{"formula": "Sc2Rh4Cu2B", "sg": "I4/mmm, No. 139", "case": "gallium-on-boron substitution, 1 in 4", "xc": "SevenNet-l3i5 (machine-learned potential)", "ΔE_sub [eV]": 1.21}
{"formula": "Mg3La(0001)", "sg": "P6_3/mmc, No. 194", "case": "10.5 Å film", "experiment": "bulk Mg3La (Fm-3m): band gap = 0 eV (a metal, no gap)", "xc": "sX-LDA", "theoretical E_gap [eV]": 0.00}
{"formula": "Co4N", "sg": "Pm-3m", "case": "Mg substituting for Co (12-fold site), 3.12% Mg", "xc": "DFT-HSE06", "remark": "doubtful: the cells may be in different spin or electronic states, so their differences needn't come from the stated change", "total spin magnetic moment of the cell [μB]": 55.25, "maximum atom-resolved spin moment [μB]": 2.128}
{"formula": "spinel CdAl2O4", "experiment": "formation enthalpy = -1917 kJ/mol (298 K, Kubaschewski's thermochemical tables)", "xc": "DFT-PBEsol", "E_form [eV per atom]": -2.51}
{"formula": "Ta2MoMn", "sg": "P4/mmm", "case": "(110) surface, 8.8 Å film", "xc": "DFT-r2SCAN", "work function φ [eV]": 4.63}
{"formula": "HgTeSe2", "sg": "C2/m, No. 12", "case": "2D slab, 1 layer", "xc": "GW (G0W0 from r2SCAN)", "theoretical lowest direct bandgap [eV]": 3.135}
{"formula": "Ta6Ru5Rh", "sg": "C2/m, No. 12", "xc": "DFT-PBEsol", "V/N [Å³/atom]": 15.5}
{"formula": "WAl5", "sg": "P6_322, No. 182", "case": "lutetium-on-tungsten substitution, 1 in 8", "xc": "DFT-r2SCAN", "remark": "doubtful", "ΔE_sub [eV]": 1.02}